Computed values

tetragonal KAcMo2O8 (I-4) by r2SCAN → crystal density 5.23 g/cm³, E_compound − E_competing phases -45 meV atom⁻¹, cohesive energy 5.84 eV atom⁻¹
tetragonal La2Si (I4/mcm) by PBE → crystal density 5.65 g/cm³, E_compound − E_competing phases 103 meV atom⁻¹, cohesive energy 4.77 eV atom⁻¹, DOS at E_F 1.34 per eV per atom
tin in silicon (001) under chlorine at Δμ = −0.55 eV by our DFT code (LDA) → E_surf 0.907 J/m², mean value of the surface stress 0.486 N/m, distance in chemical potential to a phase boundary 0.47 eV, seg. energy -0.0952 eV
trigonal Cu3I2Cl (P-3m1) by r2SCAN+rVV10 → crystal density 5.59 g/cm³, E_compound − E_competing phases 62 meV atom⁻¹, cohesive energy 3.05 eV atom⁻¹
CuCr2O7 (Cmcm) by r2SCAN+U → V/N 15.6 Å³ per atom
4H-SiC, doped with 10^19.3 cm⁻³ Al, grown at 2000 °C with anion share 1 by HSE06 defect energies in mass action (remark: in holes, at the solubility limit) → doping limit in cm⁻³ (log10) 19.03
cubic perovskite cesium tin chloride by HSE06 → calculated electronic band gap 1.14 eV [experiment: band gap = 2.83 eV (cubic perovskite, powder, 300 K, UV-visible diffuse reflectance)]
tetragonal GdNiSb2 (P4/nmm) by r2SCAN → largest atom-resolved magnetic moment 7.10 Bohr magnetons, spontaneous magnetization 0.00 T, magnitude of the spin polarisation P at the Fermi energy 0.0 %, energy of the lowest non-ferromagnetic order relative to the ferromagnetic state -10 meV per magnetic atom
cubic Os2TiSi (Fm-3m) by r2SCAN → crystal density 14.02 g/cm³, E_compound − E_competing phases -73 meV atom⁻¹, cohesive energy 7.10 eV atom⁻¹, DOS at E_F 0.01 per eV per atom
NbMoO5Cl (Pm) by r2SCAN+D4 → V/N 15.9 Å³ per atom
orthorhombic LaAcPtGe (Amm2), (0 0 1) surface by r2SCAN → surface energy 0.62 J/m²
2% tensile-strained Pd(100)/NiO/NiO/NiO stack by VASP (PBE+U) → Φ 3.79 eV, ordering energy (ΔE_ord) 71.5 meV, work of separation 0.829 J/m²
SnSbTe (P3m1) by r2SCAN+rVV10 → crystal density 6.40 g/cm³, E_compound − E_competing phases 17 meV atom⁻¹, cohesive energy 3.09 eV atom⁻¹
cubic ZrRhAs (F-43m) by HSE06 → calculated electronic band gap 1.74 eV
rhombohedral Ca3Y3Pd6H (R3), spin polarisation off by r2SCAN → E_f -0.74 eV atom⁻¹
ThCo2Si2 (I4/mmm), (001) surface by PET-MAD, on structures that it relaxed and DFT didn't (remark: on the Th side of (001), with the saddle 1.20 eV below the gas) → E_a(N2(g) dissociative adsorption, MLIP//MLIP) 0.00 eV
rhombohedral CaLu3O2N2 (R-3m) by PBE → magnetic moment per atom 0.00 μ_B/atom
TlGaTe2 (I4/mcm) by r2SCAN+rVV10 → E_f -0.44 eV atom⁻¹
cubic AcIr3B (Pm-3m) by r2SCAN+rVV10 → V/N 16.3 Å³ per atom
tetragonal Bi2NF3 (P-4m2) by HSE06 → calculated smallest direct gap 3.32 eV
H2N–Si(NH)–CH2–Si–F dimers at +0.5% strain by PBE → strain and steric energy 1.16 eV per dimer
tetragonal iodine pentafluoride (I4) by r2SCAN → effective hole mass m_h* along the direction of largest mass 28.12 m_0, splitting between the top two valence bands at the VBM 1.08 eV, smallest splitting between the lowest and next conduction bands near the conduction band minimum 0.92 eV, smallest separation ΔE_min to the next band for near-edge hole states 0.92 eV
Ir on BO2-terminated BaZrO3 under −2% strain with Ti in the oxide surface region by PBEsol slabs in finite fields → EOT of the interfacial dead layer 0.550 Å of SiO₂, capacitor EOT 1.52 Å
tetragonal Ce3Ni2B2N3 (I4/mmm) by r2SCAN+rVV10 → V/N 12.8 Å³ per atom [experiment: volume = 13.01 Å³/atom (diffraction)]